Calculated properties

NbSn2 (P6422) / DFT (PBEsol) / formation enthalpy -0.19 eV atom⁻¹
COTe (R3m, no. 160), under 2 GPa / r2SCAN meta-GGA / calculated direct gap Eg,dir 3.017 eV
MnAgCuAl (F-43m, no. 216), -2% (001) biaxial strain / r2SCAN meta-GGA / average DOS within approximately ±0.2 eV of the Fermi level 0.336 states/eV per atom / average Fermi velocity 8.242 10⁵ m/s / DOS spin polarization near EF -21.17 % / largest local spin magnetic moment μ_spin 3.877 Bohr magnetons / strain energy 0.483 meV/atom / average in-plane stress (σxx + σyy)/2 (tensile > 0) -0.356 GPa
BiInTe3 (R3m, no. 160) / SCAN+rVV10 / atomic volume 32.8 A^3/atom
BaNdPt4 (F-43m, no. 216) / MACE-MPA-0 (machine-learned potential) / Hill-averaged shear modulus GH 38.66 GPa / VRH-averaged elastic modulus E 104.9 GPa / c11 161.6 GPa / c12 102.7 GPa / c44 46.39 GPa / VRH Poisson's ratio 0.357
Sr2CoN2O8 (C2/m, no. 12) / HSE06 hybrid DFT (remark: doubtful: the step to a band edge, which was taken from another method's bands, may not hold here) / calculated energy gap 3.29 eV
Cu2B2S2TeSe (C2, no. 5) / rev-vdW-DF2 / atomic volume 16.9 A^3/atom
Sc3Zn (Pm-3m) / optPBE-vdW / average DOS within approximately ±0.2 eV of the Fermi level 1.555 states/eV per atom / average Fermi velocity 1.660 10⁵ m/s / Hill-averaged shear modulus GH 33.68 GPa / VRH-averaged elastic modulus E 85.00 GPa / c11 95.40 GPa / c12 41.58 GPa
TiZr2C2 (Immm, no. 71) / DFT (PBEsol) / formation enthalpy -0.74 eV atom⁻¹
Ag2CdSiS3Te (Cm, no. 8) / DFT (PBEsol) / hole conductivity effective mass (directional harmonic mean) 0.687 m0
Tl4MnPbF12 (R-3m, no. 166), under 6 GPa / PET-OMat-S (machine-learned potential) / atomic volume 15.8 A^3/atom
Ni2MnSb (P42/mmc, no. 131) / DFT (PBEsol) / atomic volume 13.8 A^3/atom; vs observed: Ni2MnSb (Fm-3m): volume 13.50 Å³/atom (diffraction)